Simulation summary

formula & symmetry & system & functional & remark & result & measured \\
\hline
SrCrF$_{6}$ (strontium chromium fluoride) & Fm$\bar{3}$m & - & r2SCAN & doubtful: the run may have ended in a false, metastable or unconverged electronic or spin state & DOS near E$_{F}$ (about ±0.2 eV) 0.980 states/eV per atom & - \\
Cu$_{2}$ZnGaTe$_{4}$ (copper zinc gallium telluride) & I$\bar{4}$ & - & PBEsol & - & B$_{0}$ 57 GPa & - \\
C$_{16}$F$_{8}$I$_{2}$ & P2$_{1}$/c & P = 8 GPa & HSE06+D3(BJ) & - & electron band mass 1.97 m_0 & - \\
Zr-W-Au compound Zr$_{2}$WAu & P4/mmm & - & r2SCAN & - & elastic tensor component C$_{13}$ 121.0 GPa; elastic tensor component C$_{33}$ 182.0 GPa; elastic tensor component C$_{44}$ 48.86 GPa; Voigt-Reuss-Hill Poisson ratio ν$_{VRH}$ 0.366; longitudinal sound velocity v$_{l}$ (polycrystalline) 4.193 km s⁻¹; shear sound speed (polycrystalline) 1.929 km s⁻¹ & - \\
Zr$_{2}$Re$_{2}$STe$_{7}$ & P3m1 & - & HSE06 & doubtful: it includes the strain energy of another functional's geometry & formation energy -0.47 eV per atom & - \\
WCoNi2Al4 & P4/mmm & - & MS-B86bl & - & formation energy -0.36 eV per atom & - \\
PuGe & Pnma & - & MACE-MPA-0 (machine-learned potential) & doubtful: it relaxed to a cell whose proportions differ from the given one's by over 8% & modulus of rigidity (Hill average) 23.49 GPa; VRH-averaged elastic modulus E 63.63 GPa; highest Γ-point phonon frequency of the simulation cell 165.8 cm^-1; Voigt-Reuss-Hill Poisson ratio ν$_{VRH}$ 0.354; longitudinal sound velocity v$_{l}$ (polycrystalline) 3.060 km s⁻¹; shear sound speed (polycrystalline) 1.454 km s⁻¹ & - \\
C3H3BrN2S3 & P21/m & - & r2SCAN+rVV10 & doubtful & electron band mass 3.42 m_0 & - \\
Ta-Nb-Ag compound Ta$_{2}$Nb$_{3}$Ag & Cmmm & - & r2SCAN & - & Debye temperature from elastic constants 269.0 K & - \\
LaFCl$_{2}$ & R3m & +1% uniaxial strain parallel to [1$\bar{1}$00] & HSE06+D3 & - & mean atomic volume 24.6 Å3/atom & - \\
Li$_{2}$ZnBr$_{2}$I$_{2}$ & P1 & uniaxial ε_[010] = +2%, ε$_{⊥}$ = 0 & HSE06 & - & electron band mass 0.39 m_0 & - \\
PbHgTe$_{2}$ (lead mercury telluride) & C2/m & R$\bar{3}$m configuration & HSE06 & - & calculated bandgap 0.00 eV & - \\
Ga2SnTe & I-42d & +1.5% uniaxial strain along [100] & vdW-DF2 & - & mean atomic volume 35.1 Å3/atom & - \\
HfTiAg & I4mm & - & HSE06 & - & DOS near E$_{F}$ (about ±0.2 eV) 0.304 states/eV per atom; avg. Fermi velocity v$_{F}$ 5.744 10⁵ m/s & - \\
ZnS (zinc sulfide) & I4/m & - & PET-OMAD-S (machine-learned potential) & - & mean atomic volume 22.9 Å3/atom & ZnS (10-layer polytype, P63mc): volume 19.76 Å³/atom (diffraction) \\
Rh-Ag compound Rh$_{7}$Ag & Fm$\bar{3}$m & - & HSEsol & - & mean atomic volume 13.6 Å3/atom & - \\
CaGa2Se2Te2 & Cccm & - & PBEsol & - & formation energy -0.82 eV per atom & - \\
ordered Sn$_{0.5}$Si$_{0.375}$Ge$_{0.125}$ & P3m1 & under biaxial strain of +1.5% in the (0001) plane, other dimensions fixed & HSE06 & - & calculated bandgap 0.59 eV & - \\
HfTaGe (hafnium tantalum germanide) & I4/mmm & - & HSE12s & - & mean atomic volume 18.3 Å3/atom & - \\
C10H24As2O4 & C2/m & - & rVV10 & - & formation energy -0.28 eV per atom & - \\
Pt-Rh-Al compound PtRh$_{3}$Al$_{4}$ & Im$\bar{3}$m & using the PtNi$_{3}$Al$_{4}$ cell parameters & MACE-MPA-0 (machine-learned potential) & - & modulus of rigidity (Hill average) 103.8 GPa; VRH-averaged elastic modulus E 278.1 GPa; elastic tensor component C$_{11}$ 380.9 GPa; elastic tensor component C$_{12}$ 244.4 GPa; elastic tensor component C$_{44}$ 137.4 GPa; Voigt-Reuss-Hill Poisson ratio ν$_{VRH}$ 0.340 & - \\
Na$_{2}$Sb$_{2}$TeSe$_{3}$ & P1 & - & HSE06 & - & calculated minimum direct band gap 1.194 eV & - \\
Sn$_{4}$N$_{5}$ (tin nitride) & C2/m & - & PBEsol & - & cell parameter a 10.93 Å; b 3.257 Å; lattice parameter c 8.250 Å; crystallographic density D$_{x}$ 7.356 g/cm3; average nearest-neighbour interatomic distance 2.187 Å; lattice angle β of the conventional cell 123.1 degrees & - \\
Y$_{3}$Fe$_{2}$B$_{2}$N$_{3}$ & I4/mmm & FM state & r2SCAN & - & mean atomic volume 12.2 Å3/atom & - \\
TiPdS$_{2}$ (titanium palladium sulfide) & P$\bar{6}$m2 & - & OFR2 & - & formation energy -0.99 eV per atom & - \\
C$_{14}$H$_{8}$Se$_{2}$ & P2$_{1}$/c & - & rVV10 & - & modulus of rigidity (Hill average) 5.33 GPa; VRH-averaged elastic modulus E 14.06 GPa; Voigt-Reuss-Hill Poisson ratio ν$_{VRH}$ 0.318 & - \\
La2FeTe & R-3m & on the lattice of La2GaTe & r2SCAN & - & magnetic moment per atom 0.19 μ_B/atom & - \\
Mo-Fe-Ir compound MoFeIr$_{2}$ & Pmmm & - & PBEsol+DMFT & not the ground state & largest lasting magnetic moment of any d shell in the paramagnetic regime 2.023 μ_B; maximum instantaneous local moment of a d shell 2.489 μ_B & - \\
In$_{3}$Al$_{2}$N$_{4}$As & Imm2 & - & r2SCAN & - & calculated bandgap 0.00 eV & - \\
NiCdF$_{6}$ (nickel cadmium fluoride) & R$\bar{3}$ & -1% uniaxial strain parallel to [0001] & HSE06 & - & cell parameter a 5.134 Å; lattice parameter c 13.69 Å; crystallographic density D$_{x}$ 4.546 g/cm3; average nearest-neighbour interatomic distance 1.831 Å; shortest center-to-vertex distance in the F coordination polyhedron 1.771 Å; distance from fluorine to the furthest atom in its first coordination sphere 1.771 Å & - \\
NaBrF$_{2}$ & R$\bar{3}$m & -2.4% equibiaxial strain in (0001) & PET-OMat-S (machine-learned potential) & - & strain energy E$_{s}$ 2.868 meV per atom; mean in-plane stress σ$_{∥}$ (positive = tensile) -1.069 GPa & - \\
Fe$_{2}$PdB$_{2}$ (iron palladium boride) & P4/mbm & - & SevenNet-0 (machine-learned potential) & doubtful: it relaxed to a cell whose proportions differ from the given one's by over 8% & formation energy -0.10 eV per atom & - \\